Simulation summary

compound; space group; system; experiment; method; result
B2 thorium monophosphide; -; -; ThP (Fm-3m): volume = 24.62 Å³/atom (diffraction); r2SCAN+D3(BJ)-ATM; volume 22.2 Å³ per atom
MgO2Zn; Cm; at 6 GPa; -; PET-OMat-S (machine-learned potential); volume 11.8 Å³ per atom
marcasite-type nickel diantimonide; -; -; -; RPBE; density of states within about 0.2 eV of the Fermi level 0.429 states/eV per atom
In8S3Se3Te2; P3m1; -; -; HSE06@PBE; calculated band gap 0.67 eV
PbIrPAs; P3m1; +2% biaxial strain in the (0001) plane; -; PET-OMat-S (machine-learned potential); volume 25.0 Å³ per atom
LaPt; Cmcm; -; -; WC; "density of states within about 0.2 eV of the Fermi level 0.726 states/eV per atom; mean Fermi velocity 5.490 10⁵ m/s"
BC3Mo6; Amm2; -; -; DFT-PBEsol; energy of formation 0.05 eV per atom
AlAs5Ga6P2; Cm; under uniaxial strain of +0.5% in the [100] direction; -; MS2; calculated smallest direct gap 1.189 eV
BGaP2; P3m1; +2% (0001) biaxial strain; -; DFT (LDA); "energy relative to the unstrained cell 9.906 meV/atom; mean in-plane stress, positive in tension 5.020 GPa"
Ni2PAs; P-6m2; +2% biaxial strain in the (0001) plane; -; BLYP; "density of states within about 0.2 eV of the Fermi level 0.657 states/eV per atom; energy relative to the unstrained cell 6.559 meV/atom; mean in-plane stress, positive in tension 3.529 GPa"
Ge3Ni2Pt2Si; Pm; -3% (001) biaxial strain; -; PET-OMat-S (machine-learned potential); volume 14.6 Å³ per atom
GaTe; -; sheet; -; PBE0@PBE; calculated band gap 2.69 eV